First-principles data

compound  space group  method  remark  formation energy [eV per atom]  experiment
orthorhombic Te2Ta2Se9  Fdd2, #43  DFT-PBEsol  -  -0.24  -
monoclinic Ge2Sn5C5  Cm, #8  PET-OMAD-S (machine-learned potential)  doubtful: it relaxed to a cell whose proportions differ from the given one's by over 8%  0.80  -
orthorhombic La2Ag3Cu3Al4  Amm2, #38  DFT-PBE  -  -0.35  -
orthorhombic LiGaSe2  Ama2, #40  DFT-r2SCAN  doubtful: it includes the strain energy of another functional's geometry  -0.99  -
trigonal MgGeNP  P3m1, #156  DFT-PBEsol  -  -0.42  -
Sc4Ir7Co  C2/m  BLYP  doubtful: it includes the strain energy of another functional's geometry  -0.76  -
hexagonal ordered CaSe0.5Te0.5  P-6m2, #187  DFT-PBEsol  -  -1.78  -
MgCu2TiO4  P-6m2  WC  doubtful: it includes the strain energy of another functional's geometry  -1.66  -
trigonal Sn2CGe  P3m1, #156  SCAN  doubtful: it includes the strain energy of another functional's geometry  0.72  -
tetragonal SrCuPbO4  I4mm, #107  DFT-PBE  doubtful: it includes the strain energy of another functional's geometry  -1.25  -
tetragonal Au3In3N2As2  P4mm, #99  DFT-PBEsol  -  0.50  -
tetragonal Zr3GeO8  P4/mmm, #123  DFT (LDA)  -  -3.13  -
tetragonal La3FeAl2O9  P4/mmm, #123  DFT-PBEsol  -  -3.05  -
monoclinic K3SbFe2O6  C2/m, #12  PBE+U  -  -1.78  -
FeGa3  P42/mnm  PET-OMat-S (machine-learned potential)  -  -0.23  formation enthalpy = -99.2 kJ/mol (powder, 298 K, direct synthesis calorimetry)
tetragonal TiRu2Cu  P4/mmm, #123  DFT-PBEsol  -  -0.12  -
tetragonal HfWO5  I4mm, #107  SCAN  doubtful: it includes the strain energy of another functional's geometry  -2.76  -
rhombohedral Pb3Zn2S4Se  R3m, #160  MACE-MPA-0 (machine-learned potential)  -  -0.56  -
GaAlAsSb  Pmm2  DFT-PBEsol  -  -0.21  -
trigonal NiAuAg2In2  P3m1, #156  rSCAN  doubtful: it includes the strain energy of another functional's geometry  -0.03  -
MgTi11Si8  P4/m  DFT-r2SCAN  doubtful: it includes the strain energy of another functional's geometry  -0.74  -
24R-SiC  R3m, #160  PBE+rVV10L  doubtful: it includes the strain energy of another functional's geometry  -0.27  SiC (β, cubic, F-43m): formation enthalpy = -65.3 kJ/mol (298 K)
hexagonal BaCO3  P6_3/mmc, #194  SevenNet-l3i5 (machine-learned potential)  -  -2.20  BaCO3 (witherite, Pnma): formation enthalpy = -1213 kJ/mol (298 K)
orthorhombic RuW2NbO8  Cmmm, #65  DFT-r2SCAN  doubtful: it includes the strain energy of another functional's geometry  -2.14  -